First-principles data

AlAgPtMn (space group F$\bar{4}$3m) by r2SCAN+rVV10 → calculated band gap 0.0 eV
CuP2 (space group P21/c), +2.25% shear strain between [010] and [001] by PBE → calculated band gap 0.8 eV [experiment: unstrained CuP2 (P21/c): band gap 1.55 eV (optical absorption edge at room temperature)]
AlB$_{3}$N$_{3}$P (space group Imm2), at 4.5 GPa by HSE06@PBE → calculated band gap 1.6 eV
InGaSSe (space group P-6m2), -1% uniaxial strain along [1-100] by PBE+D3 → calculated band gap 0.6 eV
cubic hafnium oxide by HSE06@PBE → calculated band gap 5.6 eV [experiment: HfO2 (P21/c): band gap 5.9 eV]
WO2 (space group P21/c) by PBEsol → calculated band gap 0.0 eV
SnSi$_{5}$C$_{6}$ (space group P3m1), at 15 GPa by HSE06@PBE → calculated band gap 1.6 eV
AgLiNa$_{6}$S$_{4}$ (space group C2/m), +1% biaxial strain in the (010) plane by PBE → calculated band gap 2.5 eV
TiSe2, sheet by HSEsol → calculated band gap 0.0 eV
cubic SrTiO3 (space group Pm-3m), +2% biaxial strain in the (001) plane, other dimensions held by HSE06 → calculated band gap 3.2 eV [experiment: unstrained SrTiO3 (Pm-3m): band gap 3.2 eV (298 K)]
PbSrBa$_{2}$O (space group P4/mmm) by LAK → calculated band gap 0.0 eV
Nb$_{4}$MoN$_{5}$ (space group Immm) by PBE+SOC → calculated band gap 0.0 eV